When a freestanding sheet of GaTe is calculated with DFT (PBEsol), the EA is 3.96 eV. We ran DFT (PBEsol) on a freestanding sheet of orthorhombic ordered W0.5Mo0.5Te2 [Pmma] (3 layers) and found that its calculated VBM–CBM gap is 0.86 eV. We ran DFT (PBEsol) on the (100) surface of TiNbO4 [I-4m2] (7.8 Å film) and found that its average nearest-neighbour interatomic distance is 1.878 Å, its film thickness measured between the outermost atomic centers is 6.195 Å and its minimum interatomic distance is 1.785 Å. We ran LAK on rhombohedral GeBiSbTe4 [R3m] (remark: doubtful: the gap is so narrow that the bands may be inverted) and found that its harmonic mean of the directional hole effective masses is 0.131 mₑ. We ran HSE06@PBE on a freestanding sheet of orthorhombic Sb2Se3 [Pnma] (1 layer) and found that its ionization potential (IP) is 5.46 eV. Experimentally, Sb2Se3 (orthorhombic, Pbnm setting, Pnma) has an ionisation energy of 5.13 eV ((100) face, XPS valence band edge and secondary electron cut-off). When an aluminum-on-silicon substitution (AlSi) (6-fold site) in trigonal NbReSi [P31m] (1 in 9) is calculated with DFT (PBEsol), the electronic DOS in a window of about ±0.4 eV centered on the Fermi energy is 0.539 states/eV per atom. We ran DFT (PBE) on a neutral vacant indium site (VIn) (site 1 of 3) in rhombohedral ordered In0.75Al0.25N [R3m] (32-atom cell) (remark: doubtful: the moment doesn't fit the electron count, so bands are partly filled on this k-mesh) and found that its total spin moment per cell is 1.269 μB and its largest atomic spin magnetic moment is 0.534 μB. When monoclinic Mo2VS4Se2 [Cm] is calculated with PBE+D3(BJ), the length of lattice vector a is 12.02 Å, the cell parameter along the b axis is 3.199 Å, the lattice parameter c is 9.495 Å, the ρ is 5.556 g/cm³, the average nearest-neighbour interatomic distance is 2.390 Å and the conventional unit-cell parameter β is 120.0 deg.